{"compound": "LaRuGa2", "space_group": "No. 63", "method": "r2SCAN+rVV10", "elastic shear modulus [GPa]": 32, "Young's modulus of elasticity [GPa]": 85}
{"compound": "Sc11Ga20RuO48", "space_group": "P1", "method": "r2SCAN", "enthalpy of formation [eV atom⁻¹]": -2.59}
{"compound": "Mg7Sn3O2", "space_group": "Cmmm", "system": "(010) surface", "method": "r2SCAN", "molecular NH3 adsorption energy (DFT, r2SCAN) [eV]": -1.03}
{"compound": "Al16Ti7TcO40 (010) surface", "space_group": "No. 42", "method": "r2SCAN", "surface energy γ [J/m2]": 2.75}
{"compound": "K3SmSb2O6", "space_group": "No. 164", "method": "r2SCAN", "remark": "4f levels left out", "theoretical band gap E_g [eV]": 3.25}
{"compound": "SrLaGa3O7", "space_group": "Cmm2", "method": "an estimate of Ce³⁺'s light (r2SCAN+U ΔSCF and a learned potential's force constants, scaled to measurement)", "estimated Ce³⁺ 5d→4f emission energy [eV]": 3.22}
{"compound": "MgBeSn2P4", "space_group": "No. 82", "system": "Bi incorporated on the Sn sublattice", "method": "the study of a defect (r2SCAN, against HSE06's band edges)", "defect formation energy for a midgap Fermi level, minimized over the allowed atomic chemical potentials [eV]": 1.47, "defect formation energy at mid-gap on the lowest-energy site under the most favorable growth conditions [eV]": 1.47}
{"compound": "orthorhombic lutetium nickelate (111) surface", "system": "slab: large", "method": "r2SCAN", "r²SCAN adsorption energy of O [eV]": 2.158}
{"compound": "Cd4GeS6", "space_group": "Cc", "method": "HSE06", "cell volume per atom [Å³ per atom]": 24.1, "observed": "volume = 23.06 Å³/atom (293 K, diffraction)"}
{"compound": "Cu2CdSiTeS3", "space_group": "No. 8", "method": "HSE06", "theoretical direct gap E_g^dir [eV]": 1.84, "theoretical band gap including spin-orbit coupling [eV]": 1.72, "D_calc [g/cm^3]": 4.76, "ΔE vs. competing phases [meV atom⁻¹]": 47}
{"compound": "LaGaOS2", "space_group": "No. 57", "method": "r2SCAN+rVV10", "D_calc [g/cm^3]": 5.23, "ΔE vs. competing phases [meV atom⁻¹]": -36, "energy of cohesion [eV atom⁻¹]": 5.45}
{"compound": "ZrNI", "space_group": "R-3m", "method": "optB86b-vdW", "net magnetic moment μ [μ_B/atom]": 0.00}
{"compound": "Bi8ScIr7O32", "space_group": "P1", "method": "r2SCANh", "remark": "the magnetic order is undecided", "largest local moment [μ_B]": 0.81, "saturation magnetization [T]": 0.04}
{"compound": "Na2ZrSiO5", "space_group": "P21/c", "method": "HSE06", "theoretical band gap E_g [eV]": 5.74}
{"compound": "YCuSi", "space_group": "No. 194", "method": "PBEsol", "cell volume per atom [Å³ per atom]": 18.0, "observed": "volume = 18.49 Å³/atom (diffraction)"}
{"compound": "NaGaGeS4", "space_group": "No. 82", "method": "the study of doping limits (r2SCAN+rVV10, against HSE06's band edges)", "p-type doping limit above the VBM [eV]": 1.32}